HSE06+D3 gives GeIBr2 in C2/m (at 6 GPa) a volume of 28.6 Å³ per atom.

MACE-MPA-0+D3(BJ) (machine-learned potential) predicts that 2-MnP4 (-1% (010) biaxial strain) has an energy relative to the unstrained cell of 3.455 meV/atom and a mean in-plane stress, positive in tension of -3.985 GPa.

As measured, unstrained InTe (Fm-3m) has a volume of 29.22 Å³/atom (diffraction). r2SCAN gives rocksalt InTe (-2.4% (111) biaxial strain) a volume of 29.5 Å³ per atom.

SOGGA gives PdKCsGe2 in P-6m2, no. 187 (-1% (10-10) biaxial strain) a calculated band gap of 0.34 eV.

rev-vdW-DF2 gives CdAu2La in Fm-3m, no. 225 (remark: doubtful: it includes the strain energy of another functional's geometry) a formation energy of -0.68 eV per atom.

r2SCAN gives LaAu2Zn2 in I4/mmm a density of states within about 0.2 eV of the Fermi level of 0.570 states/eV per atom.

WC predicts that RhNiCu2 in Fm-3m has a density of states within about 0.2 eV of the Fermi level of 1.427 states/eV per atom, a mean Fermi velocity of 1.730 10⁵ m/s, a spin polarisation near the Fermi level of -62.65 % and a largest spin moment on one atom of 0.586 μB.

PET-MAD-S 1.6 (machine-learned potential) gives AuSr2P in Fm-3m, no. 225 a bulk modulus of 47 GPa.

r2SCAN predicts that ordered Ba1.5Ca2.5Cd in P1, no. 1 has a mean distance from Ba to its 2 nearest neighbours of 3.562 Å.

r2SCAN gives InAg2PdCo in P3m1, no. 156 a lowest optical phonon at the zone centre (negative if imaginary) of 92.73 cm⁻¹.

SevenNet-l3i5 (machine-learned potential) predicts that NbTa2HfC4 in P4/mmm, no. 123 has a bulk modulus of 296 GPa.

r2SCAN gives CdSiAsN in I2_12_12_1, no. 24 a formation energy of -0.29 eV per atom.

PBEsol gives Ga3BN2P2 in Pm (remark: without LO-TO splitting) a highest zone-center phonon of 842 cm⁻¹.

In the lab, Co2FeGe (Fm-3m) shows a net moment of 1.44 μB/atom. r2SCAN+SOC predicts that Heusler Co2FeGe in Fm-3m, no. 225 has a magnetic moment of 1.50 μB per atom.

PET-OMAD-S+D3(BJ) (machine-learned potential) gives SnTiZrS6 in P3m1, no. 156 (+2% uniaxial deformation along [11-20]) (remark: without LO-TO splitting) a highest zone-center phonon of 367 cm⁻¹.

r2SCAN-L gives Hf3Zn2In in P4/mmm a density of states within about 0.2 eV of the Fermi level of 0.781 states/eV per atom.

HSEsol predicts that α-NiS has a density of states within about 0.2 eV of the Fermi level of 0.472 states/eV per atom.

r2SCAN-L gives K3Ag3P2 in R-3m a hole mass (harmonic mean over directions) of 0.641 m_e.

LDA predicts that ZrGe in Cmcm has a volume of 17.9 Å³ per atom.

rSCAN predicts that HgZnPb2As4 in I-4 has a calculated band gap of 0.00 eV.

HSE06 gives Ga6La in P4/mmm, no. 123 a formation energy of -0.42 eV per atom.

LDA predicts that Al2Pt2YMg in P-3m1, no. 164 has a formation energy of -0.99 eV per atom.

N12 gives As5P3 in P3m1, no. 156 (uniaxial strain ∥ [11-20]: +3%, transverse dimensions constant) a density of states within about 0.2 eV of the Fermi level of 0.125 states/eV per atom.

PET-OMat-S (machine-learned potential) gives HfRb2Br6 in I4/m, no. 87 a shear modulus (Hill average) of 2.76 GPa, a Young's modulus (Hill average) of 7.33 GPa, an elastic constant C11 of 13.09 GPa, an elastic constant C12 of 3.93 GPa, an elastic constant C13 of 5.79 GPa and an elastic constant C33 of 8.28 GPa.

r2SCAN predicts that Ga7P2As4Sb in R3m (remark: doubtful: the gap is so narrow that the bands may be inverted) has a hole mass (harmonic mean over directions) of 0.155 m_e.

Experimentally, unstrained Ge (P43212) has a volume of 20.45 Å³/atom (diffraction). GFN1-xTB (tight binding) predicts that ST12 Ge (+1.5% (001) biaxial strain) has a volume of 22.8 Å³ per atom.

SOGGA11 predicts that Cu2SnGeP4 in I-4 has a volume of 20.1 Å³ per atom.

PBEsol predicts that ordered Sr0.75Ca0.25O in Cmmm, no. 65 (remark: doubtful) has a hole mass (harmonic mean over directions) of 0.831 m_e.

HSE06 predicts that PbCa4O5 in I4, no. 79 (at the lattice parameters of Sr4PbO5) has a calculated band gap of 3.84 eV.

HSE06 gives Zn4SSe2Te in Pmm2, no. 25 a calculated smallest direct gap of 2.133 eV.

r2SCAN gives Li2Au4YLa5 in I4mm, no. 107 a density of 8.019 g/cm³, a mean distance to the nearest neighbour of 3.178 Å, a lattice constant a of 5.400 Å and a mean distance from the Li site to its 14 nearest neighbours of 3.554 Å.

r2SCAN predicts that GeC in R-3m (+3% biaxial strain in the (10-10) plane, other dimensions held) has an energy relative to the unstrained cell of 27.94 meV/atom and a mean in-plane stress, positive in tension of 11.39 GPa.